DFT results

Task: estimate the HSE06 result for hexagonal Zr3MoC2N2 (space group No. 187).
Answer: computed band gap E_g 0.0 eV

Task: estimate the HSE06 result for monoclinic sodium hydrogen selenide (space group No. 5) (constrained to the NaHS lattice).
Answer: computed minimum direct band gap 3.776 eV

Q: What does HSE06 give for tetragonal Mg6LaZr (space group No. 123)?
A: The computed band gap E_g is 0.0 eV.

Q: What does rev-vdW-DF2 give for orthorhombic La2CuSbS5 (space group No. 46)?
A: The computed minimum direct band gap is 1.651 eV.
Measurements on La2CuSbS5 (Ima2) find a band gap of 2.06 eV.

Q: What does PBEsol give for AgZnSO4F (space group C2/c) (on the lattice of NaZnSO4F) (remark: without LO-TO splitting)?
A: The maximum zone-center phonon frequency (no LO-TO splitting) is 1088 cm^-1.

Q: What does PBEsol give for CaAlPO (space group P63mc) (remark: without LO-TO splitting)?
A: The maximum zone-center phonon frequency (no LO-TO splitting) is 779 cm^-1.

Q: What does HSE06 give for cubic Sr4Ga6O12Te (space group No. 217) (constrained to the Sr4Al6O12Te lattice)?
A: The average nearest-neighbour interatomic distance is 1.963 angstrom and the Ga-site bond length averaged over the 4 nearest neighbours is 1.806 angstrom.

Task: estimate the PBEsol result for monoclinic BeZn5SSe5 (space group No. 6) (external pressure of 1.5 GPa).
Answer: lowest optical phonon frequency at Γ (imaginary shown as negative) 47.93 cm^-1, mean electronic dielectric constant ε_∞ 6.939 and orientationally averaged refractive index in the long-wavelength limit 2.634

Task: estimate the TASK result for monoclinic AgIn2S3I (space group No. 8).
Answer: m_e* 0.30 m₀

Task: estimate the HSE06 result for cubic Rb2ZrI6 (space group No. 225).
Answer: atomic volume 45 Å3/atom

Task: estimate the HSE06 result for MgCdSe2 (space group P-4m2) (+1.5% biaxial strain in the (100) plane, other dimensions held).
Answer: computed minimum direct band gap 2.224 eV

Q: What does LDA+SOC give for orthorhombic Ca2CuSi (space group No. 38) (constrained to the Ca2IrSi lattice)?
A: The average DOS within approximately ±0.2 eV of the Fermi level is 0.682 states/eV per atom and the average Fermi velocity is 3.441 10⁵ m/s.

Q: What does HSE06 give for rhombohedral Rb2YGaBr6 (space group No. 148) (remark: doubtful)?
A: The directional harmonic mean hole mass ⟨1/m_h*⟩⁻¹ is 0.868 m₀.

Task: estimate the r²SCAN result for Al2BiAsTe4 (space group P2/m) (remark: without LO-TO splitting).
Answer: maximum zone-center phonon frequency (no LO-TO splitting) 263 cm^-1

Q: What does MACE-MPA-0 (machine-learned potential) give for fergusonite yttrium niobate (space group No. 15)?
A: The atomic volume is 13 Å3/atom.
Measurements on YNbO4 (C2/c) find a volume of 12.36 Å³/atom (diffraction).

Q: What does r²SCAN+D3(BJ)-ATM give for monoclinic SrZnWO5 (space group No. 15) (remark: without LO-TO splitting)?
A: The maximum zone-center phonon frequency (no LO-TO splitting) is 931 cm^-1.

Task: estimate the MS1 result for TaSb2 (space group P4/nmm).
Answer: atomic volume 22 Å3/atom

Task: estimate the PET-OMAD-S (machine-learned potential) result for monoclinic GaAl5Sb5As (space group No. 8).
Answer: heat of formation -0.2 eV atom⁻¹

Q: What does revTPSS give for Lu2ZrIn (space group P4/mmm) (on the lattice of Sc2ZrIn)?
A: The average DOS within approximately ±0.2 eV of the Fermi level is 0.908 states/eV per atom.

Q: What does PBEsol give for orthorhombic Ta2SiGe (space group No. 38)?
A: The bulk modulus B is 189 GPa.

Q: What does LDA give for hexagonal sodium (space group No. 194)?
A: The atomic volume is 33 Å3/atom.
Experiment gives it a volume of 37.81 Å³/atom (5 K, diffraction).

Q: What does r²SCAN give for monoclinic In6P4SbAs (space group No. 8) (+1.5% equibiaxial strain in (010))?
A: The lowest optical phonon frequency at Γ (imaginary shown as negative) is 37.35 cm^-1.

Task: estimate the rVV10 result for orthorhombic Y2ScInN4 (space group No. 65) (-2% [010] uniaxial strain).
Answer: E_strain 3.956 meV per atom and applied uniaxial stress (σ > 0 for tension) -4.560 GPa

Q: What does HSE06 give for monoclinic Y2Ag2TeSe3 (space group No. 8)?
A: The computed band gap E_g is 1.6 eV.